DFT results

When CsCdBr3 (P63/mmc) is measured, the refractive index is 1.76 (at 1000 nm, quoted in a review table). With an independent-particle absorption spectrum (r2SCAN+rVV10, shifted to HSE06's gap), we obtain for orthorhombic CsCdBr3 in Imma (gap: HSE06, wavelength: 589, thickness: 500) a calculated blueshift of the optical absorption onset from the electronic band gap of 0.43 eV, a refractive index at a wavelength of 589 nm of 2.04 and a refractive-index anisotropy at 589 nm of 0.000. With an independent-particle absorption spectrum (r2SCAN+U, shifted to HSE06's gap), we obtain for NaMgFeF6 in P-31c (gap: HSE06, wavelength: 589, thickness: 500) a calculated blueshift of the optical absorption onset from the electronic band gap of 0.02 eV, a polarization anisotropy of the absorption onset of 0.02 eV, an α at λ = 589 nm of 0.00 per μm, a photovoltaic efficiency limit for an absorber thickness of 500 nm of 0.0 % and an Abbe number of 50.5.